First-principles data

Task: estimate the LDA result for AgScF4 in P4/mmm, no. 123.
Answer: volume 11.9 Å³/atom

Q: What does PET-OMat-S (machine-learned potential) give for HfCuGe in P63/mmc, no. 194?
A: The volume is 16.2 Å³/atom.

Task: estimate the PBEsol result for Pt2Al in Pnma, no. 62 (-1.2% equibiaxial strain in (010)).
Answer: volume 14.3 Å³/atom

Q: What does rev-vdW-DF2 give for Pt5SSe8Te in P3m1, no. 156 (+0.75% equibiaxial strain in (0001))?
A: The volume is 20.7 Å³/atom.

Task: estimate the rev-vdW-DF2 result for SeO2Cl2 in Fdd2, no. 43 (at 4 gigapascals).
Answer: volume 18.5 Å³/atom

Q: What does PBEsol give for HgZnSe2 in Cm, no. 8 (-1.5% [11-20] uniaxial strain) (remark: doubtful: it relaxed to a cell whose proportions differ from the given one's by over 8%)?
A: The volume is 25.4 Å³/atom.

Task: estimate the r2SCAN result for MnFe5Ni2 in P42/mmc, no. 131.
Answer: volume 11.9 Å³/atom

Task: estimate the SevenNet-l3i5 (machine-learned potential) result for Fe3Ni in P2/m, no. 10.
Answer: volume 11.5 Å³/atom

Task: estimate the rev-vdW-DF2 result for 2H-NbS2 in P63/mmc.
Answer: volume 18.8 Å³/atom

In experiments on C10H12O8 (P-1) at ambient pressure, the volume is 9.75 Å³/atom (110 K, diffraction).
Task: estimate the HSE06+D3(BJ) result for C10H12O8 in P-1, no. 2 (at 3 gigapascals).
Answer: volume 8.3 Å³/atom

Task: estimate the PET-OMat-S (machine-learned potential) result for HgZn3S4 in R3m, no. 160.
Answer: volume 21.7 Å³/atom

Task: estimate the PBEsol result for InGa6As3Sb4 in R3m, no. 160 (-2% equibiaxial strain in (0001)).
Answer: volume 26.1 Å³/atom